DFT results

HSE06@PBE run on KBaZrNbO6 (F-43m), +1.6% biaxial (001) strain at constant perpendicular cell length finished: theoretical band gap = 4.12 eV
DFT (PBEsol) run on VTaCN (P3m1) finished: volume = 9.9 Å³/atom
DFT (PBE) run on rocksalt ZnO (Fm-3m) finished: electron effective mass = 0.17 m_e [measured: ZnO (wurtzite, P63mc): electron mass 0.27 m_e]
AM05 run on Ni (Fm-3m) finished: volume = 10.3 Å³/atom [measured: volume 10.94 Å³/atom (diffraction)]
DFT (PBEsol) run on ordered Hf0.5Zr0.5O2 (Pc), ε_biax = +1% in the (010) plane finished: hole mass (harmonic mean over directions) = 1.855 m_e, energy relative to the unstrained cell = 2.714 meV/atom, mean in-plane stress, positive in tension = 4.280 GPa
Tersoff (force field) run on ordered Ge0.25Si0.75 (P3m1), ε_biax = +1.2% in the (0001) plane finished: volume = 21.0 Å³/atom
HSE06@PBE run on ordered InSe0.5S0.5 (R3m), 2 GPa finished: theoretical band gap = 1.04 eV
DFT (PBEsol) run on Ge2Bi3SbTe8, free-standing 2D crystal, in-plane strain: -3%, biaxial finished: mean distance to the nearest neighbour = 2.952 Å, height between the outermost atoms = 11.24 Å, shortest distance from Bi to its first shell of neighbours = 2.998 Å, longest distance from Bi to its first shell of neighbours = 3.231 Å
PW91 run on Mn2FeCo (P4mm), +1.5% biaxial (110) strain at constant perpendicular cell length finished: theoretical band gap = 0.00 eV
PET-MAD-S 1.6 (machine-learned potential) run on PbWO5 (Pc) finished: volume = 13.8 Å³/atom
DFT (PBEsol) run on NaCrO2 (C2/m), [001] axis strained uniaxially by +3% (remark: doubtful) finished: electron effective mass = 1.53 m_e
DFT (r2SCAN) run on Ti (Fm-3m) finished: bulk modulus = 112 GPa [measured: Ti (P63/mmc): bulk modulus 106.4 GPa (polycrystal, 293 K, resonant ultrasound spectroscopy)]